DFT results

compound; symmetry; system; functional; remark; result; expt.
orthorhombic PbCsBr₃; #62; -; GGA-PBEsol; -; hole mass (harmonic mean over directions) 1.439 m_e; hole mass 0.26 m_e (angle-resolved photoelectron spectroscopy)
ordered PtGe₀.₂₅Si₀.₇₅; #6; -; RPBE; -; density of states within about 0.2 eV of the Fermi level 0.251 states/eV per atom; -
cubic SrTiO3; Pm-3m; -; TPSS; -; theoretical smallest direct gap 2.472 eV; smallest direct gap 3.75 eV (cubic perovskite)
Sn₄Ni₃; #12; pressurized to 3 GPa; GGA-PBE; -; density of states within about 0.2 eV of the Fermi level 0.419 states/eV per atom; -
ZrSnO₃; #221; -; PET-OMAD-S (machine-learned potential); -; "longitudinal speed of sound in a polycrystal 6.533 km/s; transverse speed of sound in a polycrystal 3.445 km/s; elastic Debye temperature 475.3 K"; -
K₂Te₃; #62; shear strain of +3.6% between the [010] and [001] directions; PBE0; -; theoretical band gap 2.08 eV; -
Co₄RuSi₁₀; #71; (001)-plane biaxial strain: -1.5%; GGA-PBE; -; "lattice constant a 3.750 Å; lattice constant b 5.419 Å; lattice constant c 19.34 Å; density 5.219 g/cm³; mean distance to the nearest neighbour 2.319 Å; shortest distance from Co to its first shell of neighbours 2.304 Å"; -
AlW₂N₃; #71; -; PET-MAD-S 1.6 (machine-learned potential); -; volume 9.5 Å³/atom; -
ordered Ga₀.₂₅Al₀.₇₅As; #25; -; HSE; -; theoretical smallest direct gap 2.118 eV; Ga0.25Al0.75As (alloy, F-43m): smallest direct gap 2.42 eV (300 K, Schottky barrier photoresponse)
La4Zr3O12; R-3; +1.6% biaxial strain in the (10-10) plane; GGA-PBE; doubtful; hole mass (harmonic mean over directions) 1.231 m_e; -
PtCoGe2; Pmc21; -; SevenNet-l3i5 (machine-learned potential); without LO-TO splitting; highest zone-center phonon 253 cm-1; -
2H-WSe₂; #194; +2% strain along [11̄00], no Poisson relaxation; PBE+D3(BJ); -; "hole mass (harmonic mean over directions) 0.795 m_e; energy relative to the unstrained cell 4.645 meV/atom; uniaxial stress, positive in tension 3.751 GPa"; WSe2 (1H monolayer, P63/mmc): hole mass 0.42 m_e (monolayer, doped, scanning SET compressibility)
Nb₃Hf₃C₄; #156; -; GGA-PBEsol; -; density of states within about 0.2 eV of the Fermi level 0.589 states/eV per atom; -
NbTaLi₂O₆; #148; -; revTPSS; -; theoretical smallest direct gap 2.965 eV; -
cubic double perovskite NbYBa₂O₆; -; -; GGA-PBE; -; volume 15.5 Å³/atom; volume 14.99 Å³/atom (diffraction)
GaMg₂AgSe₄; #31; (010)-plane biaxial strain: +2.4%; r2SCAN+D4; -; theoretical band gap 1.89 eV; -
Cu₂Ni; #225; -; GGA-PBEsol; -; formation energy 0.61 eV/atom; -
Nb4InC3; P63/mmc; -; GGA-PBEsol; -; volume 13.2 Å³/atom; -
VTi₃ZrN₅; #107; -; RPBE; -; theoretical band gap 0.00 eV; -
GaTi₂SeS₂; #5; +1.2% strain applied along the [010] axis; PET-OMAD-S (machine-learned potential); -; volume 16.2 Å³/atom; -
CrWB2; Amm2; -; r²SCAN; -; theoretical band gap 0.00 eV; -
PbHgTe2; R-3m; at 1 GPa; r²SCAN; -; "lattice constant a 4.451 Å; lattice constant c 21.53 Å; density 8.942 g/cm³; mean distance to the nearest neighbour 3.105 Å; shortest distance from Te to its first shell of neighbours 3.074 Å; longest distance from Te to its first shell of neighbours 3.197 Å"; -
SbAl₅P₃As₃; #8; -; PET-MAD-S 1.6 (machine-learned potential); -; lowest optical phonon at the zone centre (negative if imaginary) 48.99 cm⁻¹; -
TiCl₄; #13; -; PET-MAD-S 1.6+D3(BJ) (machine-learned potential); -; volume 24.8 Å³/atom; TiCl4 (P21/c): volume 29.62 Å³/atom (150 K, diffraction)